Computed values

KTaO3 (Pm-3m), +2% biaxial strain in the (001) plane; PBE0; calculated VBM–CBM gap: 4.02 eV [measured: unstrained KTaO3 (perovskite, Pm-3m): band gap = 3.5 eV (approximate)]
InBNP (P3m1), at 5 GPa; DFT (PBE); calculated VBM–CBM gap: 0.00 eV
SrSnO3 (Imma), -1.5% biaxial strain in the (001) plane; PET-OMat-S (machine-learned potential); total energy per atom referenced to zero strain: 5.038 meV/atom; avg. in-plane stress (+ = tension): -4.024 GPa
Re1 S8 V3 (Pmm2); DFT (PBE); DOS within ~0.4 eV of EF: 0.311 states/eV per atom; degree of spin polarisation around EF: -16.97 %; maximum atom-resolved spin moment: 0.670 μB
Ga1 Pb1 Te1 (R-3m), -1.5% biaxial strain parallel to (0001), zero out-of-plane strain; rev-vdW-DF2; average nearest-neighbor distance ⟨dNN⟩: 2.723 Å; distance from gallium to the closest atom in its first coordination shell: 2.656 Å; first-shell Ga bond distance (max.): 2.856 Å
SbNi3 (Pmmn); DFT (LDA) (remark: doubtful: it includes the strain energy of another functional's geometry); ΔHf: -0.19 eV/atom [measured: formation enthalpy = -75.3 kJ/mol (δ)]
VPtNi (C2/c); SevenNet-0 (machine-learned potential); lowest optical-branch frequency at the BZ center (negative for an imaginary mode): -70.43 1/cm
Na2LiClBr2 (P3m1), -2% biaxial strain in the (0001) plane; DFT (PBE); calculated minimum direct band gap: 4.268 eV
SiPCl (P1), +0.8% uniaxial strain along [001]; HSE06@PBE; calculated VBM–CBM gap: 1.33 eV
Hf1 Si4 Ti1 (F222), +1% uniaxial deformation along [001]; DFT (PBE); unit-cell parameter a: 4.929 Å; cell parameter along the b axis: 8.467 Å; c-axis length: 8.839 Å; density ρ: 6.099 g/cm³; average nearest-neighbor distance ⟨dNN⟩: 2.611 Å; distance from silicon to the closest atom in its first coordination shell: 2.594 Å
C3 Ge3 Sn2 (P3m1), +2.4% uniaxial deformation along [0001]; DFT (LDA); DOS within ~0.2 eV of EF: 0.322 states/eV per atom
Pb1 S2 Zn1 (P-6m2); r2SCAN+rVV10+SOC; volume: 27.6 Å³/atom
Ag2 Mg1 Sc1 (Fm-3m); DFT (r2SCAN); c44: 46.47 GPa; Voigt-Reuss-Hill Poisson ratio ν_VRH: 0.329; aggregate compressional wave velocity VP: 4.414 km/s; shear sound speed (polycrystalline): 2.229 km/s; Debye temperature ΘD from the average sound velocity: 279.3 K
Cd1 O7 Si2 Ti1 (C2); revPBE (remark: doubtful); hole conductivity effective mass (directional harmonic mean): 2.420 m_e
Sc1 Ta1 (P-3m1); PBE+D3(BJ)-ATM+SOC; volume: 20.0 Å³/atom
O6 Sn1 Sr2 Ti1 (I4/m); DFT (PBEsol); calculated minimum direct band gap: 2.831 eV
HfWTi2C4 (C2/m), +1.8% shear strain between [100] and [010]; DFT (PBE); DOS within ~0.2 eV of EF: 0.304 states/eV per atom; total energy per atom referenced to zero strain: 2.404 meV/atom; τ: 3.973 GPa
As4 Cu7 Mn1 (P-42m), at p = 1 GPa; DFT (PBE); volume: 16.5 Å³/atom
Ge2 Se1 Te1, freestanding sheet, biaxially strained in plane by +0.5%; DFT (LDA); ionization energy: 4.58 eV
Li2 Pb1 Sn1 (Fm-3m); PET-OMat-S (machine-learned potential) (remark: without LO-TO splitting); ω_max(Γ): 256 1/cm
Mo1 Re1 S3 Se1 (Pmm2), uniaxially strained by +1.6% along [010], zero transverse strain; rev-vdW-DF2; average nearest-neighbor distance ⟨dNN⟩: 2.424 Å; distance from molybdenum to the closest atom in its first coordination shell: 2.397 Å; first-shell Mo bond distance (max.): 2.546 Å
LTO La2CuO4; DFT (PBE); volume: 14.0 Å³/atom [measured: volume = 13.63 Å³/atom (diffraction)]
B2NP (P-6m2); DFT (LDA) (remark: doubtful); Hill-averaged shear modulus GH: 50.18 GPa; Young's modulus (Voigt–Reuss–Hill average): 128.0 GPa; c11: 480.4 GPa; c12: 222.9 GPa; c13: 1.23 GPa; c33: 32.18 GPa
Sr2PtSeO6 (C2/m); DFT (PBEsol); mean distance between the selenium site and the 6 closest atoms: 1.832 Å
Co1 Mn1 Ni1 Pt1 (Pmmm), biaxial ε∥ = -1.5%, (001) plane; SevenNet-0 (machine-learned potential); total energy per atom referenced to zero strain: 2.206 meV/atom; avg. in-plane stress (+ = tension): -2.026 GPa
Fe1 Ge4 La1 Ni8 (Fmm2); DFT (PBE); ΔHf: -0.38 eV/atom
Ge3Si3N8 (R-3m); LAK; calculated minimum direct band gap: 2.619 eV
Ge2 Ni1 Zr1 (Pmn21); PET-OMAD-S (machine-learned potential); volume: 15.8 Å³/atom
Co3 Fe4 Ni1 (Cmmm), +1.5% uniaxial deformation along [010]; MEAM (force field); volume: 11.6 Å³/atom
Cs2AgYF6 (I4/mmm); PET-OMAD-S (machine-learned potential); volume: 19.2 Å³/atom
Nb1 S4 Ti1, freestanding sheet; MACE-MPA-0 (machine-learned potential); lowest optical-branch frequency at the BZ center (negative for an imaginary mode): 109.7 1/cm
Ca1 P2 Zn2 (P-3m1), biaxial ε∥ = +1%, (0001) plane; DFT (PBEsol) (remark: without LO-TO splitting); ω_max(Γ): 295 1/cm